Simulation summary

According to LDA, Zn2SeTe [R3m] has a cell volume per atom of 24.5 Å³/atom.

According to r2SCAN, hexagonal YTlSe$_2$ [No. 194] ((0001) in-plane biaxial strain of -1%) has a cell volume per atom of 28.8 Å³/atom.

At the r2SCAN level, rhombohedral CdSiO$_3$ [No. 148] shows a cell volume per atom of 10.4 Å³/atom. In the lab, CdSiO3 (P21/c) shows a volume of 12.62 Å³/atom (293 K, diffraction).

At the PBEsol level, tetragonal MgRh$_2$NiC [No. 123] ((110) in-plane biaxial strain of -0.8%) shows a cell volume per atom of 12.0 Å³/atom.

According to MACE-MPA-0+D3(BJ) (machine-learned potential), cubic Sr$_3$SiO$_5$ [No. 215] has a cell volume per atom of 15.9 Å³/atom. In the lab, Sr3SiO5 (P4/ncc) shows a volume of 14.45 Å³/atom (diffraction).

According to HSEsol, rhombohedral GaAlB$_3$N$_5$ [No. 160] has a cell volume per atom of 7.7 Å³/atom.

According to SevenNet-0 (machine-learned potential), CrB-type YSi [Cmcm] has a cell volume per atom of 21.8 Å³/atom.

According to PBEsol, Gd2MnCo2 [Immm] (remark: not the ground state) has a cell volume per atom of 17.1 Å³/atom.